phenacite-type germanium nitride, initial symmetry P63/m | PBE (remark: without LO-TO splitting) | highest zone-center phonon frequency: 868 cm-1; vs expt.: Ge3N4 (Fd-3m): highest zone-centre phonon 856 cm⁻¹ (powder, Raman spectroscopy)
antifluorite lithium oxide | rigid-ion Morse (force field) (remark: without LO-TO splitting) | highest zone-center phonon frequency: 561 cm-1; vs expt.: highest zone-centre phonon 520 cm⁻¹ (antifluorite, powder, Raman spectroscopy)
Mg4Hg4S5Se3 in R3m, No. 160 | PET-OMat-S (machine-learned potential) (remark: without LO-TO splitting) | highest zone-center phonon frequency: 355 cm-1
Zr6HfGeO16 in C2, No. 5 | MACE-MPA-0 (machine-learned potential) (remark: without LO-TO splitting) | highest zone-center phonon frequency: 722 cm-1
cinnabar (HgS) in P3221 | PET-MAD-S 1.6+D3(BJ) (machine-learned potential) (remark: without LO-TO splitting) | highest zone-center phonon frequency: 337 cm-1; vs expt.: highest zone-centre phonon 347.6 cm⁻¹ (cinnabar, powder, Raman spectroscopy)
bismuth oxyselenide in I4/mmm, No. 139 | LDA (remark: without LO-TO splitting) | highest zone-center phonon frequency: 443 cm-1
tetragonal rubidium tantalate | r2SCAN+D3(BJ)-ATM (remark: without LO-TO splitting) | highest zone-center phonon frequency: 552 cm-1
CuAu-type copper indium diselenide | r2SCAN (remark: without LO-TO splitting) | highest zone-center phonon frequency: 208 cm-1; vs expt.: CuInSe2 (I-42d): highest zone-centre phonon 212 cm⁻¹ (unpolarised far-infrared reflectivity)